Simulation summary

Compound, Space group, experiment, Method, V/N [Å³/atom]
Si3GeO8, C2/m, -, GGA-PBE, 8.5
Nb6AlSn, Pm-3, -, SCAN, 17.8
LiAg3Cl4, C2/m, -, PET-MAD-S 1.6 (machine-learned potential), 20.4
CoPd2Ni, Pmmm, -, PET-OMat-S (machine-learned potential), 13.2
GaAlP2, P3m1, -, GGA-PBEsol, 20.3
TaNbC2, C2/m, -, GGA-PBEsol, 11.0
Ga4P3N, P-43m, -, LDA, 17.3
TaSnS3Se, Pm, -, r2SCAN+D3(BJ), 23.0
In2GaTe4, P3m1, -, LDA, 32.5
gray antimony (Sb), -, "volume 30.21 Å³/atom (299 K, diffraction)", PET-OMAD-S (machine-learned potential), 29.8
Cs2Pb2Br5Cl, I4/mmm, -, PET-MAD-S 1.6+D3(BJ) (machine-learned potential), 40.2
AlBP2, P-4m2, -, CHGNet 0.3.0 (machine-learned potential), 16.0
Nb2Mo2S3Se2Te3, Pm, -, rev-vdW-DF2, 22.7
HgSbS3, P-1, -, MACE-MPA-0+D3(BJ) (machine-learned potential), 25.2
Sn3C5, P-43m, -, GGA-PBEsol, 12.8
TiWTe8, P422, -, GGA-PBEsol, 28.0
InGaSbAs, R3m, -, GGA-PBEsol, 28.3
Ca3MgOF6, Pmn2_1, -, SevenNet-0 (machine-learned potential), 13.9
ZnFeTe2, P-3m1, -, GGA-PBE, 20.9
cubic ZnSe, -, volume 22.55 Å³/atom (diffraction), GGA-PBEsol, 22.3
Ba4BiAsSb2O12, I4/mmm, -, MACE-MPA-0 (machine-learned potential), 15.5
WSn2, P6222, -, GGA-PBEsol, 19.5
2H-WSSe, P6_3mc, -, PBE+D3(BJ), 18.5
CaAu2Cd, Fm-3m, -, r²SCAN, 21.1